Computed values

[r2SCAN shifted to the HSE06 gap] Fr3ZnH5 (I4/mcm): direct absorption onset at α = 1 μm⁻¹ = 3.41 eV, calculated absorption edge offset above E_g = 0.08 eV, direct absorption onset at α = 10 μm⁻¹ = 4.68 eV, α_dir(589 nm) = 0.00 per μm, theoretical maximum power conversion efficiency of a 0.5 μm thick solar cell from direct absorption = 1.5 %
[r2SCAN+rVV10] Y2AgSb4 (P-4m2): ⟨V_Bader⟩(Y) = 16.6 Å3, ⟨V_Bader⟩(Ag) = 22.4 Å3, ⟨V_Bader⟩(Sb) = 32.1 Å3
[r2SCAN+rVV10] Rb2LiAlAs2 (Ibam): m*_h,∥c = 1.1 m_0, hole eff. mass (a direction) = 1.5 m_0, hole eff. mass (b direction) = 31 m_0
[r2SCAN] PbYCuSe3 (Cmcm): ⟨V_Bader⟩(Pb) = 24.9 Å3, ⟨V_Bader⟩(Y) = 14.9 Å3, ⟨V_Bader⟩(Cu) = 14.3 Å3, ⟨V_Bader⟩(Se) = 30.6 Å3
[r2SCAN+rVV10] C16H22F4I2N2 (P-1): atomic volume = 9.7 Å^3/atom; vs expt.: volume 10.30 Å³/atom (293 K, diffraction)
[HSE06] cesium rubidium thallium chloride (CsRb2TlCl4) (P2/m): calculated lowest direct bandgap = 5.18 eV, calculated electronic band gap E_g with SOC included = 4.87 eV, calculated lowest direct bandgap including spin-orbit interaction = 4.92 eV
[r2SCAN+rVV10] BaSr3Pd (Pc): atomic volume = 47.5 Å^3/atom
[r2SCAN] AgIn5O8 (F-43m): plasma energy = 0.83 eV, Fermi-surface rms average of v_F = 1.65 ×10⁵ m/s, product of resistivity and mean free path = 219 ×10⁻¹⁶ Ω m²
[r2SCAN] CaAu3Ga4 intermetallic (P4/mmm): imaginary part of the interband dielectric function at 0.5 eV = 49, imaginary part of the interband dielectric function at 0.75 eV = 53, imaginary part of the interband dielectric function at 1 eV = 41, imaginary part of the interband dielectric function at 1.25 eV = 31, imaginary part of the interband dielectric function at 1.5 eV = 22, imaginary part of the interband dielectric function at 2 eV = 14
[r2SCAN+SOC] VRh intermetallic (Cmmm): rhodium orbital moment m_orb for S ∥ a = 0.002 μ_B, orbital moment of Rh for c-axis magnetisation = 0.007 μ_B
[r2SCAN] FeCu4ZnAl2 (P4/mmm): main component V_zz of the EFG tensor at Fe = -3.83 ×10²¹ V/m², asymmetry parameter of the electric field gradient at Fe = 0.00, main component V_zz of the EFG tensor at Cu = -1.99 ×10²¹ V/m², asymmetry parameter of the electric field gradient at Cu = 0.06, magnitude of the Cu quadrupole coupling constant = 10.6 MHz, highest NQR transition frequency for Cu = 5.31 MHz
[r2SCAN] Sr2Pt3AgSb4 (P-4m2): atomic volume = 23.9 Å^3/atom
[r2SCAN+rVV10 shifted to the HSE06 gap] SrSbS2I (P21/m): static refractive index n(0) = 2.40, ion-clamped dielectric constant = 5.74, index of refraction at 589 nm = 2.64, static electronic birefringence = 0.477, optical anisotropy Δn (589 nm) = 0.780, direct absorption onset at α = 1 μm⁻¹ = 2.80 eV
[HSE06] NiP2O6 (C2/c): maximum absolute site-projected moment within Ni spheres = 1.75 μ_B
[r2SCAN] ordered Hf0.5Ti0.5In (P4/mmm): K_0 = 101 GPa
[r2SCAN] BaLaAu2Zn2 (P-3m1): nearest-neighbour bond length d(Au–Zn) = 2.67 Å, nearest-neighbour bond length d(La–Au) = 3.22 Å, nearest-neighbour bond length d(Ba–Zn) = 3.54 Å
[r2SCAN+rVV10] RbAmSe2 (R-3m): shear modulus μ = 20.9 GPa, elastic modulus = 52.8 GPa, Poisson coefficient = 0.26, D_calc = 6.38 g cm⁻³, hydrostatic bulk modulus = 36.8 GPa, universal elastic anisotropy index = 0.93
[HSE06] NaCoBr3 (Ama2): maximum absolute site-projected moment within Co spheres = 2.61 μ_B
[r2SCAN+SOC] Na3Ti2O10P2F (Fmm2): spin-orbit-induced spin splitting in the valence band = 0.00 meV, spin splitting Δ_CB = 0.00 meV
[r2SCAN] BiBaO2F (P21/m): electron band mass = 1.50 m_0
[r2SCAN+rVV10] Ba5As3H (P63/mcm): ⟨V_Bader⟩(Ba) = 29.1 Å3, ⟨V_Bader⟩(As) = 42.4 Å3, ⟨V_Bader⟩(H) = 15.8 Å3
[r2SCAN] barium iridium silicide (Ba3Ir4Si16) (I4/mmm): imaginary part of the interband dielectric function at 0.5 eV = 92, imaginary part of the interband dielectric function at 0.75 eV = 68, imaginary part of the interband dielectric function at 1 eV = 39, imaginary part of the interband dielectric function at 1.25 eV = 27, imaginary part of the interband dielectric function at 1.5 eV = 19, imaginary part of the interband dielectric function at 2 eV = 14
[r2SCAN+rVV10] cesium scandium protactinium selenide (Cs2Sc2PaSe6) (C2/m): stiffness coefficient c44 = 15.5 GPa, stiffness coefficient c55 = 14.7 GPa, stiffness coefficient c66 = 24.6 GPa, stiffness coefficient c15 = -5.8 GPa, stiffness coefficient c25 = 7.6 GPa, stiffness coefficient c35 = 0.6 GPa
[r2SCAN+rVV10] cesium promethium cadmium selenide (CsPmCdSe3) (Cmcm) (remark: 4f levels left out): energy above the hull (EAH) = 0.0 meV atom⁻¹, D_calc = 5.41 g cm⁻³